Calculated properties

[AM05] Na2TlPSe4 in I-42m, tetragonal (remark: without LO-TO splitting): highest phonon wavenumber at q = 0 (without LO–TO splitting) = 411 cm^-1
[PET-OMat-S (machine-learned potential)] Mo6PtGa in Pm-3, cubic (remark: without LO-TO splitting): highest phonon wavenumber at q = 0 (without LO–TO splitting) = 254 cm^-1
[HSE03] BaLaZn2Ga2 in P-3m1, trigonal (remark: without LO-TO splitting): highest phonon wavenumber at q = 0 (without LO–TO splitting) = 178 cm^-1
[DFT-HSE06] manganese(II) hexafluorotitanate in Fm-3m, cubic, -1% uniaxial strain along [111] (remark: without LO-TO splitting): highest phonon wavenumber at q = 0 (without LO–TO splitting) = 664 cm^-1
[DFT-HSE06] Co2Zn2Ge in P-3m1 (remark: without LO-TO splitting): highest phonon wavenumber at q = 0 (without LO–TO splitting) = 289 cm^-1
[DFT-PBEsol] Al3AsSb2 in P3m1, at 1 GPa (remark: without LO-TO splitting): highest phonon wavenumber at q = 0 (without LO–TO splitting) = 360 cm^-1
[DFT-r2SCAN] Ag3In2GaTe6 in C2, monoclinic (remark: without LO-TO splitting): highest phonon wavenumber at q = 0 (without LO–TO splitting) = 202 cm^-1
[PET-OMat-S (machine-learned potential)] BaZrF6 in Cmme, +3% biaxial strain in the (001) plane (remark: without LO-TO splitting): highest phonon wavenumber at q = 0 (without LO–TO splitting) = 533 cm^-1
[PET-MAD-S 1.6+D3(BJ) (machine-learned potential)] AuPS2 in Pm, monoclinic, +1% biaxial strain in the (100) plane (remark: without LO-TO splitting): highest phonon wavenumber at q = 0 (without LO–TO splitting) = 556 cm^-1
[DFT-PBEsol] ordered In0.25Ga0.75P0.5Sb0.5 in R3m, rhombohedral (remark: without LO-TO splitting): highest phonon wavenumber at q = 0 (without LO–TO splitting) = 351 cm^-1
[DFT-PBEsol] CdAlSbSe in R3m, rhombohedral, on the lattice of CdAlSbS (remark: without LO-TO splitting): highest phonon wavenumber at q = 0 (without LO–TO splitting) = 360 cm^-1
[DFT-PBEsol] ordered Li0.5K1.5S in P-4m2, tetragonal (remark: without LO-TO splitting): highest phonon wavenumber at q = 0 (without LO–TO splitting) = 236 cm^-1
[DFT-PBEsol] NbVC in Cmmm, orthorhombic (remark: without LO-TO splitting): highest phonon wavenumber at q = 0 (without LO–TO splitting) = 722 cm^-1
[CHGNet 0.3.0 (machine-learned potential)] Sn5GeSi3C3 in Cm, monoclinic, +1% biaxial strain in the (010) plane (remark: without LO-TO splitting): highest phonon wavenumber at q = 0 (without LO–TO splitting) = 543 cm^-1
[DFT-r2SCAN] ordered Mg0.4Cd0.2Zn0.4Te in I-4m2, tetragonal (remark: without LO-TO splitting): highest phonon wavenumber at q = 0 (without LO–TO splitting) = 296 cm^-1
[DFT (LDA)] RbMg4P2As in P4/mmm, tetragonal (remark: without LO-TO splitting): highest phonon wavenumber at q = 0 (without LO–TO splitting) = 355 cm^-1
[DFT-r2SCAN] YScIn2N4 in I4/mmm, at 4 GPa (remark: without LO-TO splitting): highest phonon wavenumber at q = 0 (without LO–TO splitting) = 514 cm^-1
[DFT-r2SCAN] In7N3As3Sb in Imm2, orthorhombic, -2.4% uniaxial strain along [001] (remark: without LO-TO splitting): highest phonon wavenumber at q = 0 (without LO–TO splitting) = 487 cm^-1
[DFT-PBEsol] Sc3AgAl3Ge2 in P-62m (remark: without LO-TO splitting): highest phonon wavenumber at q = 0 (without LO–TO splitting) = 334 cm^-1
[DFT-r2SCAN] stannite-type CZGSe, +3.6% shear strain between [001] and [100] (remark: without LO-TO splitting): highest phonon wavenumber at q = 0 (without LO–TO splitting) = 266 cm^-1
[DFT-HSE06] Y2AlInO6 in Cm, -3% biaxial strain in the (100) plane, other dimensions held (remark: without LO-TO splitting): highest phonon wavenumber at q = 0 (without LO–TO splitting) = 810 cm^-1
[rev-vdW-DF2] germyl chloride in Cmc2_1, orthorhombic, at 6 GPa (remark: without LO-TO splitting): highest phonon wavenumber at q = 0 (without LO–TO splitting) = 2196 cm^-1
[PET-OMat-S (machine-learned potential)] Zr2Co in I4/mcm, tetragonal (remark: without LO-TO splitting): highest phonon wavenumber at q = 0 (without LO–TO splitting) = 197 cm^-1
[r2SCAN+D3(BJ)] GaSnSe3 in P-31m, trigonal, -0.75% biaxial strain in the (0001) plane (remark: without LO-TO splitting): highest phonon wavenumber at q = 0 (without LO–TO splitting) = 246 cm^-1
[DFT-PBEsol] Na2GeMoN4 in I-4, tetragonal, -0.8% uniaxial strain along [001] (remark: without LO-TO splitting): highest phonon wavenumber at q = 0 (without LO–TO splitting) = 960 cm^-1
[rVV10] Bi2S3 in R-3m (remark: without LO-TO splitting): highest phonon wavenumber at q = 0 (without LO–TO splitting) = 254 cm^-1
[DFT-PBEsol] BaCd2O3 in Immm, orthorhombic (remark: without LO-TO splitting): highest phonon wavenumber at q = 0 (without LO–TO splitting) = 404 cm^-1
[DFT-PBEsol] ordered Cs1.5Rb0.5S in P-4m2, tetragonal, at 0.5 GPa (remark: without LO-TO splitting): highest phonon wavenumber at q = 0 (without LO–TO splitting) = 183 cm^-1
[BEEF-vdW] ordered Cd0.25Mg0.75O in Cmmm, orthorhombic (remark: without LO-TO splitting): highest phonon wavenumber at q = 0 (without LO–TO splitting) = 557 cm^-1
[DFT-r2SCAN] defect chalcopyrite cadmium indium telluride, at 4 GPa (remark: without LO-TO splitting): highest phonon wavenumber at q = 0 (without LO–TO splitting) = 195 cm^-1 [observed: CdIn2Te4 (I-42m) at ambient pressure: highest zone-centre phonon 169 cm⁻¹ (infrared reflectivity)]
[DFT-HSE06] KMgCuS2 in P2/c, at 1.5 GPa (remark: without LO-TO splitting): highest phonon wavenumber at q = 0 (without LO–TO splitting) = 417 cm^-1
[MACE-MPA-0 (machine-learned potential)] ScTiNO2 in I2_12_12_1, orthorhombic (remark: without LO-TO splitting): highest phonon wavenumber at q = 0 (without LO–TO splitting) = 789 cm^-1